Simulation summary

crystal & space group & case & method & remark & result & experiment \\
\hline
monoclinic RbBe$_2$F$_5$ & C2 & - & r2SCAN+D4 & - & volume 13.8 Å³/atom & RbBe2F5 (P1): volume 14.31 Å³/atom (diffraction) \\
trigonal MgCdSSe & P3m1 & biaxially strained by +1% in the (0001) plane & GGA-PBEsol & without LO-TO splitting & top optical phonon 320 cm-1 & - \\
hexagonal CaPtAl & P$\bar{6}$2m & - & vdW-DF3-opt1 & - & density of states within about 0.2 eV of the Fermi level 0.477 states/eV per atom & - \\
monoclinic KNO$_2$ & Cm & - & r²SCAN & - & volume 18.3 Å³/atom & volume 18.41 Å³/atom (diffraction) \\
monoclinic PoTeSe$_4$ & P2/m & +5.4% [100]/[010] shear strain & LDA & without LO-TO splitting & top optical phonon 209 cm-1 & - \\
orthorhombic InAl$_5$As$_6$ & C222 & - & r2SCAN+SOC & - & volume 23.7 Å³/atom & - \\
rhombohedral SbCrF$_6$ & R$\bar{3}$ & - & GGA-PBEsol & - & net moment 0.38 μB/atom & - \\
tetragonal Ti$_2$CrH$_2$ & I4/mmm & - & RPA@r2SCAN & - & energy of formation -0.20 eV/atom & - \\
monoclinic MgHg$_2$Se$_3$ & Cm & - & GGA-PBEsol & doubtful: it relaxed to a cell whose proportions differ from the given one's by over 8% & highest zone-centre vibration of the computed cell 278.6 cm⁻¹ & - \\
orthorhombic W$_2$IrRu & Cmmm & - & BLYP & - & density of states within about 0.2 eV of the Fermi level 0.824 states/eV per atom; mean Fermi velocity 5.290 10⁵ m/s & - \\
monoclinic Cs$_2$ThPbSeS$_3$ & Pm & - & HSE & - & bulk modulus 35 GPa & - \\
trigonal WMoS$_3$Se & P3m1 & under 2 GPa & HSE06+D3(BJ) & - & theoretical smallest direct gap 1.526 eV & - \\